formula	space group	system	method	remark	highest-frequency Γ mode without LO–TO splitting [1/cm]	lab value
FeNiTi2O6	R3	-	PET-OMat-S (machine-learned potential)	without LO-TO splitting	675	-
CdSSeZn	P3m1	(0001) plane strained biaxially by +1%	PET-OMat-S (machine-learned potential)	without LO-TO splitting	259	-
1T-tantalum(IV) sulfide	P-3m1	-	PBE+D3(BJ)	without LO-TO splitting	376	TaS2 (2H, P63/mmc): highest zone-centre phonon 404 cm⁻¹ (single crystal, 300 K, Raman spectroscopy)
titanium disilicide (TiSi2)	Fm-3m	-	PET-OMat-S (machine-learned potential)	without LO-TO splitting	308	-
hexagonal NiSe	P63/mmc	at 5 GPa	PET-OMat-S (machine-learned potential)	without LO-TO splitting	245	-
AlB4V	Pmmm	-	DFT-PBE	without LO-TO splitting	950	-
CdSnSSe	P4/mmm	-	MACE-MPA-0 (machine-learned potential)	without LO-TO splitting	143	-
Cd3Mn3O8	C2/m	-	MACE-MPA-0 (machine-learned potential)	without LO-TO splitting	559	-
In5SbAs4	R3m	-	MACE-MPA-0 (machine-learned potential)	without LO-TO splitting	208	-
magnesium plumbide (Mg2Pb)	Fm-3m	(001) plane strained biaxially by -0.75%	DFT-PBEsol	without LO-TO splitting	224	-
AuBiF4	Cmmm	-	DFT-PBEsol	without LO-TO splitting	408	-
TiSiC2	P3m1	+1% biaxial strain in the (0001) plane	PET-OMat-S (machine-learned potential)	without LO-TO splitting	724	-
zinc silicon nitride (ZnSiN2)	R3m	(0001) plane strained biaxially by +0.8%	PET-OMAD-S (machine-learned potential)	without LO-TO splitting	1005	-
WTaCAl	R3m	-	PW91	without LO-TO splitting	684	-
H2Ni2Th	P6/mmm	-	DFT-PBEsol	without LO-TO splitting	1071	-
omega-titanium	-	-	DFT-r2SCAN	without LO-TO splitting	235	-
Li2O6PTa	R-3	-	DFT-PBE	without LO-TO splitting	904	-
B8FeW	C2/m	-	PET-OMat-S (machine-learned potential)	without LO-TO splitting	887	-
hcp rhodium metal	-	-	DFT (LDA)	without LO-TO splitting	261	-
rutile TiO2	P42/mnm	-0.5% biaxial strain in the (001) plane	r2SCAN+D3(BJ)	without LO-TO splitting	830	unstrained TiO2 (rutile, P42/mnm): highest zone-centre phonon 826 cm⁻¹ (Raman-active B2g mode)
ordered Mg0.4Zn0.6O	Imm2	-	SevenNet-0 (machine-learned potential)	without LO-TO splitting	554	-
ordered Si0.5Ge0.5	Pmna	(001) plane strained biaxially by -3%	DFT (LDA)	without LO-TO splitting	509	Si0.5Ge0.5 (diamond-type random alloy, Fd-3m): highest zone-centre phonon 490 cm⁻¹ (film, 300 K, Raman scattering)
titanium mononitride (TiN)	-	+1.5% equibiaxial strain in (001), other strain components zero	PET-OMat-S (machine-learned potential)	without LO-TO splitting	481	-
C2MoSc	P63/mmc	-	PET-OMat-S (machine-learned potential)	without LO-TO splitting	645	-